According to PBEsol, neutral antisite platinum on the iridium sublattice in Ga<sub>2</sub>PtIrBa [P4/nmm, no. 129] (30-atom cell) has a DOS within ~0.4 eV of E<sub>F</sub> of 0.443 states/eV per atom.
At the PET-MAD-S 1.6 (machine-learned potential) level, Hf12Ir3Pt [Fm-3] shows an average volume per atom of 19 Å^3/atom.
According to r2SCAN, a rhenium substitutional on tin in Ruddlesden-Popper barium orthostannate (1 in 5) has a lattice parameter a of 4.143 angstrom, a cell parameter along the c axis of 13.31 angstrom, an avg. dopant–NN distance (6 neighbors) of 2.044 angstrom and an atomic volume change ΔΩ/Ω<sub>0</sub> of -0.811 %.
According to LAK, Al<sub>5</sub>Ru [I4/mcm, no. 140] has a heat of formation of -0.3 eV atom⁻¹.
According to WC, a tungsten substitutional on cobalt in ε-cobalt monosilicide (1 in 16) (remark: doubtful: it includes the strain energy of another functional's geometry) has a ΔE<sub>sub</sub> of 2.6 eV.
According to r2SCAN, a neutral Mn-on-S antisite in Zr6MnS2 [P31m] (27-atom cell, from the pure elements) (remark: doubtful: it includes the strain energy of another functional's geometry) has a ΔE<sub>f</sub> of 4.2 eV.
At the r2SCAN level, a (001) slab of Cu<sub>8</sub>Cr [I4/mmm, no. 139] (5.4 Å film) shows a work function of 4.5 eV.
At the MACE-MPA-0 (machine-learned potential) level, hexagonal Fe<sub>3</sub>Ge shows an average volume per atom of 12 Å^3/atom. In experiments on it, the volume is 12.21 Å³/atom (diffraction).
According to HSE06, neutral antisite copper on the magnesium sublattice in CuAgIrY<sub>3</sub>Mg<sub>3</sub> [P3, no. 143] (27-atom cell) has a DOS within ~0.4 eV of E<sub>F</sub> of 0.622 states/eV per atom.
At the PET-MAD-S 1.6 (machine-learned potential) level, K4As3PH4 [P1] shows a heat of formation of -0.4 eV atom⁻¹.
At the vdW-DF-C09 level, Pt6CuNi3Al6 [I4mm] shows a DOS within ~0.4 eV of E<sub>F</sub> of 0.458 states/eV per atom.
According to PET-OMat-S (machine-learned potential), Fe<sub>6</sub>Ho<sub>2</sub>BC<sub>3</sub> [P-6m2, no. 187] has an average volume per atom of 10 Å^3/atom.
At the HSE06 level, a (100) slab of AlCu<sub>5</sub>Ni<sub>2</sub>Pt<sub>2</sub> [C2, no. 5] (4.2 Å film) shows a DOS within ~0.2 eV of E<sub>F</sub> of 0.304 states/eV per atom.
According to HSE06, a neutral oxygen monovacancy (site 2 of 4) in ZrSnGe<sub>2</sub>O<sub>7</sub> [C2, no. 5] (33-atom cell) has a computed largest spacing between adjacent energy levels near the Fermi level of 3.448 eV and a computed energy gap between occupied and unoccupied states of 3.448 eV.
According to r2SCAN, a zinc substitutional on copper (site 1 of 4) in Cu<sub>4</sub>Pt<sub>5</sub> [P1, no. 1] (1 in 16) has a lattice parameter a of 4.675 angstrom, a cell length b of 4.675 angstrom, a cell parameter along the c axis of 6.003 angstrom, an avg. dopant–NN distance (12 neighbors) of 2.686 angstrom and an atomic volume change ΔΩ/Ω<sub>0</sub> of 0.339 %.
At the HSE06 level, monoclinic lanthanum oxyorthosilicate shows a computed largest spacing between adjacent energy levels near the Fermi level of 6.214 eV and a computed energy gap between occupied and unoccupied states of 6.214 eV. As measured, La2SiO5 (P21/c) has an optical gap of 4.94 eV (undoped, indirect Tauc plot, diffuse reflectance).